| Compound | Symmetry | Case | Theory | Remark | Result | experiment |
|---|---|---|---|---|---|---|
| rhombohedral NaAlPb2O6 | No. 146 | at the lattice parameters of NaFePb2O6 | r²SCAN | - | softest optical mode frequency at q = 0 (negative if unstable) 117.1 1/cm | - |
| tetragonal potassium metaniobate | No. 99 | - | LDA | without LO-TO splitting | highest Γ-point phonon frequency 567 1/cm | KNbO3 (orthorhombic perovskite, Amm2): highest zone-centre phonon 600 cm⁻¹ (ceramic, 300 K, Raman) |
| tetragonal La6CuAuGa4 | No. 139 | - | r²SCAN | - | volumetric mass density 7.165 g/cm3; average nearest-neighbor distance 3.244 Å; cell length a 5.215 Å; c lattice constant 23.40 Å; average distance between Au and its 8 nearest neighbours 3.231 Å; average distance between Cu and its 8 nearest neighbours 3.231 Å | - |
| monoclinic InAl2P3 | No. 9 | - | SCAN+rVV10 | - | heat of formation -0.6 eV atom⁻¹ | - |
| tetragonal ZrAgCu | No. 107 | - | HSE | - | heat of formation 0.0 eV atom⁻¹ | - |
| HgCd4SeTe4 | R3m | - | r²SCAN | - | computed lowest direct bandgap 0.390 eV | - |
| tetragonal MnIn | No. 123 | - | HSE | - | magnetic moment 2.1 μB/atom | - |
| rhombohedral Zr2PdAl3 | No. 166 | uniaxially strained by +3% along [1-100], zero transverse strain | r²SCAN | - | average nearest-neighbor distance 2.763 Å; smallest first-neighbour distance of aluminum 2.615 Å; longest Al–X distance (X = first-shell neighbor) 2.733 Å | - |
| Li3Zn | I4/mmm | - | HSE | - | softest optical mode frequency at q = 0 (negative if unstable) 163.5 1/cm | - |
| CsAuTeSe2 | C2/c | - | GGA-PBEsol | - | incompressibility 17 GPa | - |
| ScInSb2S6 | R3m | - | optB88-vdW | - | harmonic mean of the directional hole effective masses 0.631 m₀ | - |
| trigonal Ta3NbHf2C6 | No. 156 | - | PET-OMAD-S (machine-learned potential) | - | softest optical mode frequency at q = 0 (negative if unstable) 72.00 1/cm | - |
| orthorhombic IrNiCu2 | No. 25 | - | GGA-PBEsol | - | incompressibility 224 GPa | - |
| delta-AuSn | No. 194 | ε_[11-20] = -0.5%, uniaxial | SOGGA | - | DOS within ~0.2 eV of EF 0.318 states/eV per atom; average Fermi velocity 11.31 10⁵ m/s | - |
| cubic Ti6AgIn | No. 200 | - | SevenNet-l3i5 (machine-learned potential) | - | cell volume per atom 18 Å³ per atom | - |
| C54 RuAl2 | - | at 8 GPa | PET-OMAD-S (machine-learned potential) | - | polycrystalline shear modulus in the Voigt-Reuss-Hill approximation 108.0 GPa; Young's modulus (Voigt–Reuss–Hill average) 274.4 GPa; Poisson's ratio (Hill) 0.270; longitudinal sound velocity vl (polycrystalline) 7.232 km s⁻¹; speed of sound (shear waves, polycrystal) 4.060 km s⁻¹; elastic-constant Debye temperature TD 570.7 K | RuAl2 (orthorhombic TiSi2 type, Fddd) at ambient pressure: Debye temperature 520 K (ceramic, from elastic constants, ultrasonic pulse echo) |
| orthorhombic TaWMo2 | No. 65 | - | GGA-PBEsol | - | incompressibility 272 GPa | - |
| rhombohedral Ti2NiAl3 | No. 166 | - | HISS | - | computed band gap 0.0 eV | - |
| monoclinic InAgAs2 | No. 10 | - | PET-OMat-S (machine-learned potential) | without LO-TO splitting | highest Γ-point phonon frequency 219 1/cm | - |
| tetragonal RhAg4 | No. 87 | uniaxially strained by +2.4% along [001], zero transverse strain | HSE | without LO-TO splitting | highest Γ-point phonon frequency 160 1/cm | - |
| cubic BaSrAlNbO6 | No. 216 | - | HSE | doubtful: it includes the strain energy of another functional's geometry | mixing energy relative to Sr2AlNbO6 and Ba2AlNbO6 in the Fm-3m structure 7.44 meV/atom | - |
| tetragonal ordered Ba0.5Ca0.5F2 | No. 141 | - | GGA-PBEsol | without LO-TO splitting | highest Γ-point phonon frequency 356 1/cm | - |
| rhombohedral In3Ga2As4Sb | No. 160 | at 4.5 GPa | r²SCAN | - | cell length a 4.160 Å; c lattice constant 51.41 Å; volumetric mass density 5.854 g/cm3; average nearest-neighbor distance 2.504 Å; smallest first-neighbour distance of indium 2.566 Å; longest In–X distance (X = first-shell neighbor) 2.755 Å | - |
| Li3VS2Se2 | Cmm2 | - | r²SCAN | - | cell volume per atom 28 Å³ per atom | - |
| rhombohedral Sn4SSeTe2 | No. 166 | at 1.5 GPa | GGA-PBEsol | - | cell volume per atom 27 Å³ per atom | - |
| triclinic CaReBr5Cl | No. 1 | - | r²SCAN+rVV10 | not the ground state | heat of formation -1.4 eV atom⁻¹ | - |
| triclinic RbLi2InBrCl5 | No. 1 | - | GGA-PBEsol | doubtful | harmonic mean of the directional hole effective masses 1.844 m₀ | - |
| rhombohedral thallium bismuth disulfide | No. 166 | - | r²SCAN | doubtful | static dielectric constant 105 | - |
| tetragonal Cu2SnGaP4 | No. 82 | at the lattice parameters of Cu2SnSiP4 | r²SCAN+D3(BJ) | - | DOS within ~0.2 eV of EF 0.441 states/eV per atom | - |
| geikielite (magnesium titanium trioxide) | No. 148 | - | HSE06+BSE | - | exciton binding energy (lowest direct state) 0.924 eV; EX (lowest bright state) 4.357 eV; refractive index n at 589 nm with electron-hole interaction 2.238 | refractive index 2.19 (geikielite (hexagonal), mean index) |
| half-Heusler ZrNiGe | F-43m | -1.5% biaxial strain in the (001) plane | GGA-PBEsol | without LO-TO splitting | highest Γ-point phonon frequency 263 1/cm | - |
| trigonal AcF2I | No. 164 | ε_[1-100] = -2.4%, uniaxial | r²SCAN+D3(BJ) | - | strain energy per atom 4.040 meV/atom; uniaxial normal stress (compression negative) -2.276 GPa | - |